Computed values

strontium thiogallate (Cccm, #66) (bands: hse06, direction: fastest, kelvin: 300, field: 100, length: 50, height: 0.02) was studied in ensemble Monte Carlo (on r²SCAN's valleys corrected by HSE06, with an input set by hand) (remark: with an input chosen by hand), where its electron peak velocity v_peak equals 0.837 10⁷ cm/s, its E-field to attain 90% of max. electron velocity equals 270 kV/cm, its electron drift velocity reduction from E_peak to 2E_peak equals 12 %, its electron drift velocity at 100 kV/cm equals 0.44 10⁷ cm/s, its average energy per electron in an electric field of 100 kV/cm equals 0.063 eV and its average electron velocity over the first 50 nm at 100 kV/cm equals 0.43 10⁷ cm/s.

Within r2SCAN, NaHo4S5 (Immm) (remark: 4f moments left out) is found to have a magnetization M of 0.00 Bohr magnetons per atom.

Within r2SCAN, Ti6C3O2 (C2/m, #12) is found to have an average volume per atom of 10.8 Å^3/atom.

orthorhombic calcium titanate (Pnma, #62) was studied in r2SCAN, where its average volume per atom equals 11.1 Å^3/atom. Experiment gives it a volume of 11.17 Å³/atom (diffraction).

The (510) facet of Fe3Co7 (C2/m, #12) was studied in r²SCAN+rVV10, where its surface energy per unit area equals 2.86 J/m2.

Cu2CoTeO6 (I212121, #24) was studied in r²SCAN+U+rVV10, where its ρ_calc equals 6.25 g/cm³ and its formation energy ΔEcp relative to the most competing phases equals 3 meV/atom.

MgHg2Cd2Te5 (I-4m2, #119) was studied in AMSET without the carriers' screening of phonons (r²SCAN's bands fitted to HSE06's, with spin-orbit coupling), where its μn at 600 K from AMSET equals 252 cm²/(V s), its (S²σ)_max (n-type, T = 600 K, AMSET) equals 3.7 μW/(cm K²), its n-type Seebeck coefficient S (10¹⁹ cm⁻³, 600 K, AMSET) equals -113 μV/K, its maximum figure of merit zT under electron doping at 600 K using an assumed lattice thermal conductivity equals 0.19, its AMSET electron mobility along the second-best axis at 600 K equals 269 cm²/(V s) and its polar optical phonon scattering rate of electrons in the pure crystal at 600 K equals 64.8 per ps.

The (012) surface of Sc2SeS2 (Fddd) was studied in r2SCAN, where its surface energy per unit area equals 0.63 J/m2.

Within r2SCAN, MgCd2ZnO4 (Imma) is found to have a highest principal lattice thermal conductivity (LTC) at 300 K from an r2SCAN phonon BTE calculation of 5.26 W m⁻¹ K⁻¹.

TcCuAl2 (P4/mmm, #123) was studied in r2SCAN, where its magnetization M equals 0.00 Bohr magnetons per atom.

Within PBEsol, Hf3Co2In3 (P-62m, #189) is found to have a magnetization M of 0.00 Bohr magnetons per atom.

The (013) surface of V5GaC2 (Immm) was studied in r2SCAN, where its E_vac − EF equals 3.87 eV.

chalcopyrite copper aluminum ditelluride was studied in AMSET without the carriers' screening of phonons (r²SCAN's bands fitted to HSE06's, with spin-orbit coupling), where its μn at 600 K from AMSET equals 79 cm²/(V s), its (S²σ)_max (n-type, T = 600 K, AMSET) equals 58.8 μW/(cm K²), its n-type Seebeck coefficient S (10¹⁹ cm⁻³, 600 K, AMSET) equals -447 μV/K, its maximum figure of merit zT under electron doping at 600 K using an assumed lattice thermal conductivity equals 1.49, its AMSET electron mobility along the second-best axis at 600 K equals 73 cm²/(V s) and its polar optical phonon scattering rate of electrons in the pure crystal at 600 K equals 40.6 per ps.

ZnAlON (Pmc21, #26) was studied in HSE06+D3, where its theoretical direct gap Eg^dir equals 3.99 eV, its ρ_calc equals 4.71 g/cm³ and its formation energy ΔEcp relative to the most competing phases equals 21 meV/atom.

Within r²SCAN, with independent particles, Fe5Al4Si (R-3m, #166) (gap: HSE06, wavelength: 365, period: 100, width: 30, height: 150) is found to have a film n at 365 nm of 1.94 and an imaginary part of the film's refractive index at 365 nm of 2.05.

The (001) facet of cadmium tin phosphide chalcopyrite was studied in r2SCAN, where its surface energy per unit area equals 0.72 J/m2.

La2MgMnO6 (P21/c, #14) (temperature: 300, grain: 50) was studied in r²SCAN+U (remark: without scattering by spins), where its lattice thermal conductivity along the most conductive direction at 300 K (BTE, r2SCAN+U) equals 4.35 W m⁻¹ K⁻¹, its orientation-averaged κph at 300 K with all elements monoisotopic (Boltzmann transport, r2SCAN with a Hubbard U correction) equals 3.83 W m⁻¹ K⁻¹, its BTE-calculated LTC along the a axis at 300 K using r2SCAN+U equals 4.33 W m⁻¹ K⁻¹, its lattice thermal conductivity along the b axis at 300 K (BTE, r2SCAN+U) equals 4.17 W m⁻¹ K⁻¹ and its c-axis lattice thermal conductivity at 300 K from the Boltzmann transport equation with r2SCAN+U equals 2.94 W m⁻¹ K⁻¹.

MgZnTe2 (Pmn21) was studied in HSE06, where its theoretical direct gap Eg^dir equals 2.70 eV.

copper germanate (P21/c, #14) was studied in r²SCAN+U, where its ΔEf equals -1.41 eV/atom.

chalcopyrite CuAlSe2 (I-42d) was studied in r2SCAN, where its average volume per atom equals 21.6 Å^3/atom. In experiments on it, the volume is 21.54 Å³/atom (diffraction).

magnesium tellurite (Pbca, #61) was studied in Meep, on r²SCAN with the gap of HSE06, where its wire-grid polarizer extinction ratio at 248 nm equals 1.1 dB and its WGP transmittance at 248 nm equals 96 %.

Within r2SCAN, Be2PbSiAs4 (I-4, #82) (remark: without scattering by electrons) is found to have a r2SCAN-BTE κl ∥ a at 300 K of 24.00 W m⁻¹ K⁻¹, a κph(300 K) parallel to b from the Peierls–Boltzmann equation at the r²SCAN level of 24.00 W m⁻¹ K⁻¹, a c-axis κ_lat at 300 K from first-principles Boltzmann transport (r²SCAN) of 19.61 W m⁻¹ K⁻¹, an isotopically pure average lattice thermal conductivity at 300 K (r2SCAN, BTE) of 22.64 W m⁻¹ K⁻¹ and a highest principal lattice thermal conductivity (LTC) at 300 K from an r2SCAN phonon BTE calculation of 24.00 W m⁻¹ K⁻¹.

Within r2SCAN, CeFe4Al8 (I4/mmm, #139) is found to have an average volume per atom of 14.8 Å^3/atom.

Within r2SCAN, MgNiGe (Pnma) is found to have an energy width of the hyperbolic regime of 0.00 eV, a CIELAB chroma C*ab of 11, a color coordinate L* of 77, an a* value of 3, a colour coordinate b* of 10 and a lowest principal plasma energy of 3.52 eV.